Simulation summary

HSE gives Mg3 S1 Se1 Te1 (Imm2, no. 44) a calculated minimum direct band gap of 2.979 eV.
GGA-PBEsol gives aluminum on the silicon site (site 2 of 2) in Ge1 N4 Si1 Sn1 (Pm, no. 6) (substitution level 1/4) a unit-cell parameter a of 8.160 Å, a lattice parameter b of 3.140 Å, a c-axis lattice parameter of 8.211 Å, a mean distance between the dopant and its 4 nearest neighbours of 1.877 Å and a change in cell volume per atom of 2.108 %.
DFT-LDA predicts that GaSe (P-6m2) (remark: doubtful: it includes the strain energy of another functional's geometry) has a ΔE_f of -0.53 eV/atom. Measurements on it find a formation enthalpy of -159 kJ/mol (298 K).
WC predicts that a sheet of V2Cl3Br3 has a net magnetic moment μ of 0.50 Bohr magnetons per atom.
GGA-PBEsol gives Ge substituting for P in Al4PAs3 (Pmm2) (under -2.4% of biaxial strain in the (001) plane, 1 in 4) an energy of substitution of 2.15 eV.
GGA-PBE gives a neutral Rh vacancy in Rh2O3 (R-3c) (40-atom cell, O-rich) an E_f of -0.71 eV.
GGA-PBEsol gives nitrogen on the oxygen site in Ag4 O1 S1 (P-43m, no. 215) (substitution level 1/4) a unit-cell parameter a of 4.988 Å, a mean distance between the dopant and its 4 nearest neighbours of 1.994 Å and a change in cell volume per atom of -0.679 %.
LDA+SOC gives Hf1 Se8 Ta2 Zr1 (P2/m, no. 10) a DOS within ~0.4 eV of E_F of 0.428 states/eV per atom.
GGA-PBEsol gives the emplectite CuBiS2(010) surface (thickness t = 9.7 Å) a calculated band gap of 0.50 eV. When bulk CuBiS2 (Pnma) is measured, the band gap is 1.65 eV.
PET-OMat-S+D3(BJ) (machine-learned potential) predicts that the N2 Ru1 Zr1(11-20) surface (R-3m, no. 166) (thickness t = 10.0 Å) has a specific surface energy of 3.17 J m⁻².
MACE-MPA-0 (machine-learned potential) gives the B2 Nb1 Sc1(100) surface (Pmn21, no. 31) (thickness t = 9.5 Å) a specific surface energy of 2.32 J m⁻².
HSE06@PBE gives the Al3 In2 P5(100) surface (Imm2, no. 44) (thickness t = 8.0 Å) an E_vac − E_CBM of 3.92 eV.
GGA-PBEsol predicts that the Ag2 Ru1(111) surface (Fm-3m, no. 225) (thickness t = 10.8 Å) has a calculated band gap of 0.00 eV.
PBE+D3 gives the Al1 As3 Ga2(010) surface (Imm2, no. 44) (thickness t = 12.1 Å) an E_vac − E_CBM of 4.12 eV.
GGA-PBE gives antimony on the tin site in Ge4 Si3 Sn1 (Amm2, no. 38) (biaxial ε_∥ = -2% on (001), doping level 1/4) an energy of substitution of 0.44 eV.
GGA-PBE gives O5 Pb2 S1 Ti2 (Amm2, no. 38) a modulus of rigidity (Hill average) of 22.30 GPa, a Young's modulus E in the Hill approximation of 59.49 GPa, a Poisson's ratio from the Hill-averaged bulk and shear moduli of 0.334, a longitudinal sound speed in the polycrystalline material of 3.719 km s⁻¹, a transverse elastic wave velocity in the polycrystal of 1.858 km s⁻¹ and a Θ_D (elastic) of 246.3 K.
GGA-PBEsol gives MgCu3 (R-3m) an atomic volume of 13.2 Å3/atom.
GGA-PBEsol predicts that La5 O14 Ta2 Y1 (C2/m, no. 12) (remark: doubtful) has an average electron effective mass of 1.45 m0.
GGA-PBEsol predicts that a neutral niobium antisite on the tantalum site in Al6 Nb1 Ta1 (Cmmm, no. 65) (supercell size: 32 atoms) has a DOS within ~0.4 eV of E_F of 0.163 states/eV per atom.
GGA-PBEsol predicts that nitrogen on the oxygen site (next to 2 Ta) in K2 O6 Sb1 Ta1 (P4/mmm, no. 123) (x_N = 3.33%) has a net spin magnetic moment per cell of 1 Bohr magnetons and a largest local spin magnetic moment μ_spin of 0.512 Bohr magnetons.
r²SCAN gives Co3 Ru1 (P63/mmc, no. 194) a DOS within ~0.2 eV of E_F of 1.168 states/eV per atom, a spin polarisation in the vicinity of the Fermi level of -16.07 % and a largest local spin magnetic moment μ_spin of 1.665 Bohr magnetons.
GGA-PBEsol predicts that platinum on the ruthenium site in Ir1 Ru1 (R-3m, no. 166) (substitution level 1/16) has a DOS within ~0.4 eV of E_F of 0.920 states/eV per atom.
GGA-PBE gives the cubic cadmium(II) sulfide(110) surface (F-43m, no. 216) (thickness t = 6.3 Å) an E_vac − E_CBM of 4.15 eV. In experiments on CdS (P63mc), the electron affinity is 4.8 eV (single crystal, photoemission).
r²SCAN predicts that Sb substituting for S (site 4 of 5) in a sheet of Nb2W2MoS10 (1 in 20) (remark: doubtful) has an electron work function of 5.73 eV.
GGA-PBE gives antimony on the silicon site (site 1 of 3) in C4 Si3 Ti1 (P3m1, no. 156) (substitution level 1/12) (remark: doubtful) an energy of substitution of 3.27 eV.
PET-OMat-S (machine-learned potential) predicts that As1 Ga1 In1 N1 (P3m1, no. 156) (remark: without LO-TO splitting) has a maximum zone-center phonon frequency (no LO-TO splitting) of 507 cm⁻¹.
PBE+D3(BJ) predicts that Bi1 Sb3 Te6 (Pm, no. 6) has a ΔE_f of -0.15 eV/atom.
PET-OMat-S (machine-learned potential) gives cobalt on the platinum site (site 3 of 4) in Ge1 Pt4 Si3 (Pm, no. 6) (substitution level 1/16) an energy of substitution of 0.28 eV.
GGA-PBE gives the (001) surface of rock-salt ScN (Fm-3m) (6.8 Å film) an ionization potential of 3.50 eV.
PET-OMat-S (machine-learned potential) gives half-Heusler titanium cobalt antimonide (F-43m, no. 216) an atomic volume of 17.0 Å3/atom.
GGA-PBEsol predicts that rock-salt terbium monoselenide (Fm-3m, no. 225) has a net magnetic moment μ of 2.81 Bohr magnetons per atom.
GGA-PBE predicts that As1 P1 Ta2 (Pc, no. 7) has an incompressibility of 190 GPa.